DFT results

| Compound | Symmetry | Theory | V/N [Å^3/atom] | experiment |
|---|---|---|---|---|
| Ag$_{3}$Cu | No. 194 | PBEsol | 15.4 | - |
| PbMg$_{2}$SiP$_{4}$ | No. 82 | HSE06 | 23.4 | - |
| Pb$_{2}$Pd | No. 140 | PBEsol | 22.9 | volume 22.95 Å³/atom (diffraction) |
| ordered K$_{0.5}$Li$_{0.5}$CuCl$_{2}$ | No. 23 | LDA | 20.9 | - |